[hybrid DFT (HSE06)] Ag2ZnSnS3Te (Cm), +3% shear strain between [100] and [010]: calculated smallest direct gap = 0.960 eV, energy relative to the unstrained cell = 0.739 meV/atom, shear stress = 0.272 GPa
[SCAN] intermetallic Fe₂PtPd₄Ni₅ (Pm): density of states within about 0.4 eV of the Fermi level = 0.766 states/eV per atom, spin polarisation near the Fermi level = -61.01 %, largest spin moment on one atom = 3.312 μB
[DFT (LDA)] niobium chromium copper boride Nb₄CrCuB₄ (P4/m): volume = 11.0 Å³ per atom
[DFT (r2SCAN)] Mo2CrMn (Fm-3m): density = 9.314 g/cm³, mean distance to the nearest neighbour = 2.586 Å, lattice constant a = 5.973 Å, mean distance from the Mo site to its 8 nearest neighbours = 2.586 Å
[DFT (r2SCAN)] tantalum tin arsenide Ta₆Sn₂As (P6̄2m): density = 14.08 g/cm³, mean distance to the nearest neighbour = 2.694 Å, lattice constant a = 7.524 Å, lattice constant c = 3.362 Å, mean distance from the Ta site to its first shell of neighbours = 2.996 Å
[hybrid DFT (HSE06)] W₂N₃Cl₃ (Pm): calculated band gap = 1.28 eV
[DFT-PBEsol] BaBiBS₄ (C2/m): volume = 23.8 Å³ per atom [measured: volume 24.76 Å³/atom (293 K, diffraction)]
[DFT (r2SCAN)] Zr3Ti3Ta2N2 (Fmmm): energy of formation = -0.75 eV per atom